Simulation summary

ordered Mg0.5Hg0.5Se0.5S0.5 (01-13) (space group P3m1, no. 156) by r²SCAN (remark: may be polar) -> surface formation energy 0.44 J/m2
Mg2ZnBN3 (space group P63/mmc, no. 194) by strained cells' stresses (r2SCAN) -> longitudinal (P-wave) modulus fed into AMSET 179 GPa
gamma2′-AuCd by r²SCAN -> compression modulus 104 GPa
Ba2AsCl (100) (space group I41/amd, no. 141) by r²SCAN -> surface formation energy 0.34 J/m2
La2ZnO4 (space group Cmce) by r2SCANh -> electronic dielectric constant 4.46, frequency of the lowest-lying optic mode at the zone centre 42 1/cm, highest zone-centre phonon wavenumber with the longitudinal-optical (LO) correction 688 1/cm
monoclinic Nb12O29 by r²SCAN -> modulus of rigidity (G) 63 GPa, E-modulus 168 GPa
CoCr2O4 spinel by r2SCAN+U -> cell volume per atom 10.4 A^3/atom; vs measured: volume 10.34 Å³/atom (diffraction)
Fe2Ti2O7 (space group P-1, no. 2) by r2SCAN+U -> cell volume per atom 10.5 A^3/atom
Mn2Fe3Al4 (space group P-3m1) by r²SCAN -> fraction of the positive contribution to thermal expansion canceled by modes with negative Grüneisen parameters at 300 K (r2SCAN) 5 %, orientationally averaged coefficient of linear thermal expansion αL at 300 K from fully quasiharmonic r²SCAN calculations 12.9 10⁻⁶/K, mean linear CTE mismatch with 21 × 10⁻⁶/K at 300 K (r2SCAN) 8.8 10⁻⁶/K
ilmenite-type CaSnO3 by Boltzmann equation in the hybrid HSE06 -> relative coherence contribution to the lattice thermal conductivity at 300 K (BTE, HSE06) 2.40 %, κL anisotropy (max/min) at 300 K from the HSE06 phonon BTE 1.46, smallest principal value of the HSE06 BTE lattice thermal conductivity tensor at 300 K 9.13 W m-1 K-1, average fractional linewidth Γ/ω at T = 300 K from the HSE06 phonon BTE 1.49 %, Tr(κph)/3 at 300 K at the HSE06 level 11.9 W m-1 K-1; vs measured: CaSnO3 (Pnma): thermal conductivity 0.0333 W/(cm K) (ceramic, 338.6 K, sample density 5.08 g/cm3, water absorption 0.57%, longitudinal heat flow)
Sr2PtAs2 (space group C2/m, no. 12) by the Boltzmann equation for a metal (on r2SCAN's electron-phonon coupling, with PBEsol's spin-orbit correction) -> electron λ_mfp (300 K, r2SCAN, any SOC correction applied) 3.7 nm, r2SCAN electron-phonon resistivity at 300 K, SOC-corrected where applicable 104.40 uOhm cm, electrical resistivity of a square nanowire 8 nm wide at 300 K (r2SCAN, with any SOC correction) 47.8 uOhm cm, τ_Drude (300 K, r2SCAN, SOC-corrected where applicable) 8.4 fs, maximum-to-minimum directional resistivity ratio 31.06, electron-phonon resistivity at 300 K along the direction of highest conductivity 41.53 uOhm cm
MgW3O9 (space group P-3m1, no. 164) by r²SCAN -> magnetization M 0.00 Bohr magnetons per atom